{"formula": "monoclinic SnMgO2", "sg": "P21/m", "xc": "PBE+D3(BJ)", "cell volume per atom [Å3/atom]": 16.1}
{"formula": "hexagonal Ca3SeTe2", "sg": "P-6m2", "xc": "TASK", "electron band mass [m_e]": 0.52}
{"formula": "tetragonal CoPd2NiAl4", "sg": "I4mm", "xc": "r2SCAN+rVV10", "electronic density of states near the Fermi level (within about 0.2 eV) [states/eV per atom]": 0.332, "electron spin polarization in an energy window around EF [%]": -11.68, "largest on-site spin moment [μB]": 1.357}
{"formula": "V4GaTe8", "sg": "F-43m", "xc": "SCAN", "electronic density of states near the Fermi level (within about 0.4 eV) [states/eV per atom]": 0.408, "electron spin polarization in an energy window around EF [%]": 87.71, "largest on-site spin moment [μB]": 2.053}
{"formula": "SiGeO4", "sg": "P21/c", "case": "+0.75% biaxial strain in the (001) plane", "xc": "r²SCAN", "cell volume per atom [Å3/atom]": 8.6}
{"formula": "rhombohedral MgSn7O8", "sg": "R3m", "xc": "GGA-PBE", "remark": "doubtful: the gap is so narrow that the bands may be inverted", "electron band mass [m_e]": 0.55}
{"formula": "InGaSSe", "case": "sheet", "xc": "PET-OMat-S+D3(BJ) (machine-learned potential)", "lowest Γ-point phonon frequency excluding acoustic modes (imaginary reported as negative) [1/cm]": 45.92}
{"formula": "trigonal ZrTa2C3", "sg": "P-3m1", "case": "+2.4% biaxial strain in the (0001) plane", "xc": "r²SCAN", "(0001) out-of-plane strain [%]": -1.496}
{"formula": "tin(II) sulfide", "case": "two-dimensional structure, +1.5% biaxial strain in its plane", "xc": "BLYP", "VBM depth below vacuum [eV]": 4.29}
{"formula": "monoclinic Bi4P3Cl3", "sg": "C2/m", "case": "-2.25% biaxial strain in the (001) plane", "xc": "PBE+D3(BJ)", "unit-cell edge length a [Å]": 18.90, "lattice parameter b [Å]": 3.485, "cell length c [Å]": 7.508, "density [g/cm³]": 7.013, "mean nearest-neighbor separation [Å]": 2.750, "minimum first-shell coordination distance d_min of P [Å]": 2.298}
{"formula": "CsPb4As3", "sg": "P4/mmm", "case": "on the lattice of CsHg4As3", "xc": "r²SCAN", "electronic density of states near the Fermi level (within about 0.2 eV) [states/eV per atom]": 0.669}
{"formula": "trigonal InScO3", "sg": "P3m1", "xc": "MACE-MPA-0+D3(BJ) (machine-learned potential)", "C44 [GPa]": 22.72, "Poisson's ratio (Voigt–Reuss–Hill average)": 0.314}
{"formula": "tetragonal MgCuBi", "sg": "P4/nmm", "xc": "GGA-PBEsol", "unit-cell edge length a [Å]": 4.402, "cell length c [Å]": 6.436, "density [g/cm³]": 7.904, "mean nearest-neighbor separation [Å]": 2.778}
{"formula": "orthorhombic Ta5WN6", "sg": "Pmm2", "xc": "GGA-PBEsol", "cell volume per atom [Å3/atom]": 10.5}
{"formula": "tetragonal germania", "case": "at 4.5 GPa", "xc": "GGA-PBE", "cell volume per atom [Å3/atom]": 9.6, "measured": "GeO2 (P42/mnm) at ambient pressure: volume = 9.26 Å³/atom (diffraction)"}
{"formula": "cubic Li2AuSn", "sg": "F-43m", "xc": "GGA-PBEsol", "remark": "without LO-TO splitting", "maximum zone-center phonon frequency (no LO-TO splitting) [1/cm]": 345}
{"formula": "CePbGa2O6", "sg": "R32", "case": "-1.5% uniaxial strain along [0001]", "xc": "GGA-PBE", "remark": "doubtful: the differences between the cells may be largely numerical noise or rounding", "hole effective mass mh* harmonically averaged over directions [m_e]": 1.892}
{"formula": "MnGe", "sg": "P213", "xc": "r2SCAN+rVV10", "largest on-site spin moment [μB]": 2.727, "measured": "ordered moment = 1.81 μB (B20, for Mn, neutron powder diffraction)"}
{"formula": "NaCl-type tin monoselenide", "xc": "GGA-PBE", "cell volume per atom [Å3/atom]": 27.8, "measured": "volume = 27.27 Å³/atom (diffraction)"}
{"formula": "hafnium diselenide", "case": "two-dimensional structure", "xc": "revPBE", "theoretical minimum direct band gap [eV]": 1.380}
{"formula": "tetragonal SrCaHf2O6", "sg": "I-42m", "xc": "GGA-PBE", "electron band mass [m_e]": 0.82}
{"formula": "tetragonal ZrHfSe4", "sg": "P-4m2", "case": "at 0.5 GPa", "xc": "HSE", "theoretical E_gap [eV]": 0.92}
{"formula": "orthorhombic CoNi3Si8", "sg": "Cmmm", "xc": "GGA-PBEsol", "unit-cell edge length a [Å]": 7.577, "lattice parameter b [Å]": 10.67, "cell length c [Å]": 3.794, "density [g/cm³]": 4.976, "mean nearest-neighbor separation [Å]": 2.301, "minimum first-shell coordination distance d_min of Si [Å]": 2.287}
{"formula": "Bi3AlO6", "sg": "Cm", "xc": "GGA-PBE", "remark": "doubtful", "hole effective mass mh* harmonically averaged over directions [m_e]": 0.902}